{"formula": "perovskite KTaO₃", "measured": "electronic permittivity 4.592", "xc": "B3LYP", "high-frequency relative permittivity": 4.58}
{"formula": "cubic In₂O₃", "case": "at the r2SCAN geometry", "measured": "electronic permittivity 3.95", "xc": "r²SCAN with independent particles and G0W0's gap", "high-frequency relative permittivity": 3.88}
{"formula": "ZnTe", "measured": "electronic permittivity 7.3 (zincblende)", "xc": "PBE", "high-frequency relative permittivity": 9.06}
{"formula": "zabuyelite (Li₂CO₃)", "case": "using r2SCAN+D4 cell and atomic positions", "xc": "r²SCAN", "high-frequency relative permittivity": 2.35}
{"formula": "InBr", "sg": "Cmcm, No. 63", "measured": "electronic permittivity 6.5", "xc": "HSE06", "high-frequency relative permittivity": 6.06}
{"formula": "alpha-Na₃AlF₆", "case": "structure relaxed with r2SCAN+rVV10", "xc": "r²SCAN", "high-frequency relative permittivity": 1.84}
{"formula": "scheelite-type BaWO₄", "xc": "PBE+U", "high-frequency relative permittivity": 3.38}
{"formula": "double perovskite Sr₂AlNbO₆", "xc": "revPBE", "high-frequency relative permittivity": 4.57}
{"formula": "PbO", "sg": "P4/nmm, No. 129", "xc": "PBEsol", "high-frequency relative permittivity": 6.52}
{"formula": "ZnAl₂O₄ spinel", "sg": "Fd-3m, No. 227", "xc": "PBE", "high-frequency relative permittivity": 3.48}
{"formula": "rock salt RbBr", "measured": "electronic permittivity 2.34 (NaCl type)", "xc": "RPBE", "high-frequency relative permittivity": 2.30}
{"formula": "stolzite (PbWO₄)", "measured": "electronic permittivity 4.3 (single crystal, in the basal plane, 293 K, infrared reflectivity oscillator fit)", "xc": "PBE", "high-frequency relative permittivity": 4.73}
{"formula": "rutile MnF2", "sg": "P42/mnm", "case": "on the r2SCAN+U structure", "measured": "electronic permittivity 2.25 (rutile, single crystal, along c, infrared reflectivity)", "xc": "HSE06", "remark": "on the structure from r²SCAN+U", "high-frequency relative permittivity": 2.28}
{"formula": "zinc-blende CdTe", "sg": "F-43m", "measured": "electronic permittivity 7.21 (sphalerite)", "xc": "revPBE", "high-frequency relative permittivity": 8.86}
{"formula": "γ-CuI", "measured": "electronic permittivity 5.5 (zincblende)", "xc": "PBEsol", "high-frequency relative permittivity": 6.70}
{"formula": "3C-SiC", "sg": "F-43m, No. 216", "measured": "electronic permittivity 6.52 (3C, index squared extrapolated to zero photon energy, refractive index extrapolation)", "xc": "HSE06+D3", "high-frequency relative permittivity": 6.32}
{"formula": "B2 TlCl", "measured": "electronic permittivity 5.1 (table mostly at 300 K)", "xc": "r²SCANh", "high-frequency relative permittivity": 4.77}
{"formula": "tarapacaite (K₂CrO₄)", "xc": "LDA", "high-frequency relative permittivity": 3.02}
{"formula": "8H hexagonal perovskite LiBa₄Ta₃O₁₂", "case": "structure relaxed with r2SCAN+rVV10", "xc": "r²SCAN", "high-frequency relative permittivity": 4.35}
{"formula": "GaSb", "case": "structure relaxed with r2SCAN+rVV10", "measured": "electronic permittivity 14.44 (zincblende, 4 K, infrared reflectivity)", "xc": "r²SCAN+rVV10 with independent particles and G0W0's gap", "high-frequency relative permittivity": 13.5}
{"formula": "santarosaite (CuB₂O₄)", "xc": "revPBE+D3", "high-frequency relative permittivity": 4.89}
{"formula": "paratellurite (TeO₂)", "measured": "electronic permittivity 5.38 (alpha, tetragonal paratellurite, single crystal, along c, 300 K, FT-IR reflectance)", "xc": "HSE06", "high-frequency relative permittivity": 4.55}
{"formula": "B1 KF", "measured": "electronic permittivity 1.85", "xc": "LDA", "high-frequency relative permittivity": 2.10}
{"formula": "chalcopyrite AgGaS₂", "sg": "I-42d, No. 122", "measured": "electronic permittivity 5.7 (optical reflectivity)", "xc": "r²SCANh", "high-frequency relative permittivity": 5.82}
{"formula": "hexagonal perovskite Ba₅Nb₄O₁₅", "xc": "r²SCAN0", "high-frequency relative permittivity": 4.17}
{"formula": "γ-CuBr", "sg": "F-43m", "measured": "electronic permittivity 4.4", "xc": "revPBE+D3", "high-frequency relative permittivity": 5.89}
{"formula": "InI", "sg": "Cmcm", "measured": "electronic permittivity 7.7", "xc": "revPBE+D3", "high-frequency relative permittivity": 10.1}
{"formula": "tetragonal BaO2", "sg": "I4/mmm", "xc": "HSE06", "high-frequency relative permittivity": 3.21}
{"formula": "B1 SrSe", "measured": "electronic permittivity 4.8 (rock-salt)", "xc": "PBE+D3", "high-frequency relative permittivity": 5.25}
{"formula": "rock salt MgS", "measured": "electronic permittivity 5.1 (rock salt)", "xc": "r²SCAN", "high-frequency relative permittivity": 4.90}
{"formula": "brucite Mg(OH)₂", "sg": "P-3m1, No. 164", "measured": "electronic permittivity 2.5 (brucite, single crystal, along c, square of measured refractive index)", "xc": "revPBE", "high-frequency relative permittivity": 2.29}
{"formula": "Ba₂TiGe₂O₈", "sg": "Cmm2, No. 35", "xc": "B3LYP", "high-frequency relative permittivity": 3.08}